First-principles data

Measurements on Pt (Fm-3m) find a volume of 15.09 Å³/atom (diffraction). We ran PET-OMat-S (machine-learned potential) on hexagonal close-packed platinum and found that its volume per atom is 16 Å^3/atom.
When hexagonal Zr2V intermetallic (space group P-6m2) is calculated with PW91 (remark: doubtful), the mean carrier speed at the Fermi energy is 2.438 10⁵ m/s.
We ran LDA on vacancy-ordered double perovskite dipotassium hexabromoplatinate ((001) in-plane biaxial strain of +3%) and found that its lowest zone-centre optic mode frequency (negative when imaginary) is -40.80 cm-1.
When a 2D sheet of H2FeO2 (both in-plane lattice constants changed by -1%) is calculated with LDA (remark: without LO-TO splitting), the ω_max(Γ) is 3566 cm-1.
When tetragonal TiWAl6 intermetallic (space group P4/mmm) is calculated with PET-OMAD-S (machine-learned potential), the stiffness matrix element C44 is 91.04 GPa, the ν_VRH is 0.285, the longitudinal wave speed c_L in a polycrystal is 6.213 km/s, the S-wave velocity of the polycrystalline material is 3.408 km/s and the Debye temperature from elastic constants is 457.4 K.
We ran PBE on hexagonal GdCo5 intermetallic (space group P6/mmm) (uniaxially strained by -1.5% along [0001]) and found that its average transverse strain is 0.585 %.
We ran PBE+U on cubic La2FeAlO6 (lanthanum iron aluminum oxide) (space group Fm-3m) and found that its volume per atom is 12 Å^3/atom.
We ran PBEsol on tetragonal Sr2ZrTiO6 (strontium zirconium titanium oxide) (space group I4/m) and found that its volume per atom is 13 Å^3/atom.
When laffittite (AgHgAsS3) ((001) in-plane biaxial strain of +1%) is calculated with PBE+D3, the directional harmonic mean hole mass ⟨1/m_h*⟩⁻¹ is 1.220 m_0.
We ran r2SCAN+D3(BJ) on SiS2-type beryllium dichloride (remark: without LO-TO splitting) and found that its ω_max(Γ) is 693 cm-1.
When rhombohedral MgZnSe2 (magnesium zinc selenide) (space group R3m) ((0001) in-plane biaxial strain of +1.5%) is calculated with GLLB-SC, the theoretical lowest direct band-gap energy E_dir is 2.889 eV.
We ran SevenNet-0 (machine-learned potential) on a 2D sheet of HfSSe (+1.6% uniaxial strain along the shortest lattice vector) (remark: without LO-TO splitting) and found that its ω_max(Γ) is 298 cm-1.